{"formula": "β-TeO2", "sg": "#61", "xc": "HSE06+D3", "calculated band gap [eV]": 3.34, "experiment": "optical gap 3.7 eV (optical absorption)"}